DFT results

According to GGA-PBE, ordered Cd0.5Zn0.5Sc2O4 (F-43m) (remark: doubtful: it includes the strain energy of another functional's geometry) has a formation energy of -2.88 eV/atom.

In experiments on BiCu3S3 (P212121), the formation enthalpy is -210 kJ/mol, or -0.311 eV per atom (at 298 K, by electromotive force measurements). According to GGA-PBEsol, BiCu3S3 (R-3) has a formation energy of -0.22 eV/atom.

When GaSe (P-6m2) is measured, the formation enthalpy is -159 kJ/mol (298 K). At the r2SCAN+D3(BJ) level, ε-gallium selenide shows a formation energy of -0.68 eV/atom.

According to SCAN, Sn2Pb3Si3 (R3m) has a formation energy of 0.33 eV/atom.